First-principles data

We ran LAK on CrTiCN in P4/mmm (remark: not the ground state) and found that its magnetic moment is 0.69 μB per atom.
We ran PBEsol on Ga2AlN3 in P3m1 (+2.4% uniaxial strain along [0001]) (remark: without LO-TO splitting) and found that its highest Γ-point phonon frequency is 717 1/cm.
When GeSc2Se2Te2 in Imm2 is calculated with PET-OMat-S (machine-learned potential), the lowest zone-centre optic mode frequency (negative when imaginary) is -82.98 1/cm.
We ran PBEsol on PbSnCl4 in R-3m (remark: doubtful: it includes the strain energy of another functional's geometry) and found that its ΔH_f is -1.08 eV per atom.
We ran r2SCAN on HfNbVIrO8 in Pmmm and found that its density of states within about 0.4 eV of the Fermi energy is 0.318 states/eV per atom, its DOS spin polarization near E_F is 50.59 % and its maximum site-projected spin moment is 1.085 μB.
We ran LAK on ordered PbHf0.5Zr0.5O3 in P4mm and found that its electron effective mass m* is 0.34 m₀.
We ran HSE06 on a sheet of BN (+3% biaxial strain in its plane) and found that its calculated band gap E_g is 5.71 eV.
When ordered SnGe0.5Si1.5N4 in Pm is calculated with PBEsol, the mean atomic volume is 12.5 Å³/atom.
We ran r2SCAN on Tl2Cd2CuO6 in I4/mmm and found that its ΔH_f is -0.75 eV per atom.
We ran revPBE on RbNbSe3 in Amm2 and found that its calculated band gap E_g is 0.00 eV.
When Pb2CuN2 in I4/mmm is calculated with PBEsol, the calculated band gap E_g is 0.00 eV.
We ran r²SCAN0 on MgCdTe2 in P3m1 and found that its calculated E_g (direct) is 3.149 eV.
When ordered Ta0.5Nb0.5MoAl6 in Pmmm (-2.4% [100] uniaxial strain) is calculated with r2SCAN, the d_max from Mo to its first coordination shell is 2.905 Å and the mean strain normal to the load axis is 0.809 %.
We ran PET-OMAD-S (machine-learned potential) on K2CdSiSe4 in I-4 (+1.5% [110] uniaxial strain) and found that its strain energy per atom is -0.302 meV/atom and its uniaxial stress (tension positive) is -0.225 GPa.
When WTi3Si4 in Pmm2 (under 4 GPa) is calculated with r2SCAN, the cell parameter a is 2.964 Å, the b-axis lattice constant is 8.104 Å, the lattice constant c is 4.792 Å, the calculated density is 6.344 g/cm3, the ⟨d_NN⟩ is 2.602 Å and the shortest bond length from W to its first coordination sphere is 2.583 Å.
We ran rSCAN on Ga2AlP3 in P3m1 (remark: doubtful: it includes the strain energy of another functional's geometry) and found that its ΔH_f is -0.60 eV per atom.
When ZrPdS4 in P2/m (-1.2% biaxial strain in the (100) plane) is calculated with GW (G0W0 from PBE), the calculated band gap E_g is 0.73 eV.
When SrHfSb6 in Cm (at 6 GPa) is calculated with RPBE, the mean atomic volume is 26.8 Å³/atom.
In the lab, ZnV2O6 (C2/m) shows a smallest direct gap of 2.6 eV (powder, diffuse reflectance). We ran PBEsol on brannerite-type zinc metavanadate and found that its calculated E_g (direct) is 2.222 eV.
When CdGa2As2 in Cmmm is calculated with PBE+D3(BJ), the density of states within about 0.2 eV of the Fermi energy is 0.387 states/eV per atom.
When Co7Si4 in P-6m2 is calculated with MACE-MPA-0 (machine-learned potential), the ΔH_f is -0.37 eV per atom.
We ran PBE+D3(BJ) on SnGeSi in P3m1 and found that its mean atomic volume is 26.0 Å³/atom.
We ran PBE on LiLa4AuO8 in Cmmm (+4.5% [001] uniaxial strain) and found that its calculated band gap E_g is 1.72 eV.
When Ta2GeC in P3m1 is calculated with r²SCAN+SOC, the ΔH_f is 0.14 eV per atom.
We ran PBE+D3(BJ) on SnSSe in P3m1 (+2.4% uniaxial strain along [1-100]) and found that its mean atomic volume is 24.2 Å³/atom.
When BaSrHfTiO6 in Pmmm is calculated with PBE+U, the calculated E_g (direct) is 2.784 eV.
When In6PAs5 in P3m1 is calculated with MACE-MPA-0 (machine-learned potential), the Voigt–Reuss–Hill shear modulus is 23.08 GPa, the modulus of elasticity (Hill average) is 60.69 GPa, the elastic tensor component C11 is 85.95 GPa, the elastic tensor component C12 is 45.77 GPa, the elastic tensor component C13 is 30.50 GPa and the elastic tensor component C33 is 106.5 GPa.
When WHfC2 in P-6m2 is calculated with PBEsol (remark: doubtful: it includes the strain energy of another functional's geometry), the ΔH_f is -0.28 eV per atom.
We ran vdW-DF-cx on BaNi2P2O8 in R-3 and found that its magnetic moment is 0.00 μB per atom.
We ran PBE+D3(BJ) on ordered MoSe1.75Te0.25 in Pm (+4.5% biaxial strain parallel to (001)) and found that its d_max from Se to its first coordination shell is 2.568 Å and its out-of-plane strain normal to (001) is -1.810 %.
We ran PBE on MnNiCl4 in Cmmm (remark: without LO-TO splitting) and found that its highest Γ-point phonon frequency is 277 1/cm.
When VBC in P-6m2 (+2.4% biaxial strain in the (11-20) plane) is calculated with MACE-MPA-0 (machine-learned potential), the mean atomic volume is 7.7 Å³/atom.